Calculated properties

Crystal & Case & Method & Remark & Maximum zone-center phonon frequency (no LO-TO splitting) [1/cm] & expt. \\
\hline
ε-InSe & under biaxial strain of +3% in the (0001) plane, other dimensions fixed & PBE+D3(BJ) & without LO-TO splitting & 211 & unstrained InSe (P-6m2): highest zone-centre phonon 226 cm⁻¹ (Raman scattering) \\